Simulation summary

- Lu16NiTi15O56 (R-3m, No. 166): r2SCAN meta-GGA heat of formation -3.5 eV atom⁻¹
- Sc2GeSe4 (R-3m, No. 166): r2SCAN meta-GGA ion-clamped dielectric constant (r²SCAN) 10.22
- Cu2MgSiSe4 (I-42m, No. 121): DFT (PBEsol) average volume per atom 22 Å³ per atom; vs measured: Cu2MgSiSe4 (Pmn21): volume = 21.98 Å³/atom (293 K, diffraction)
- AgBi2CuCl8 (P2/c, No. 13): r2SCAN meta-GGA ρ 4.95 g/cm³, energy above the convex hull of competing phases 27 meV/atom, cohesive energy per atom 2.73 eV atom⁻¹